Simulation summary

1. rhombohedral La4Ti3O12 (R-3), Mo on the Ti site (site 2 of 2), 1/6 substitution: PBEsol theoretical max. energy gap near EF 2.295 eV, theoretical highest occupied to lowest unoccupied eigenvalue gap 0.000 eV [experiment: undoped La4Ti3O12 (R-3): band gap = 3.9 eV (powder, diffuse reflectance)]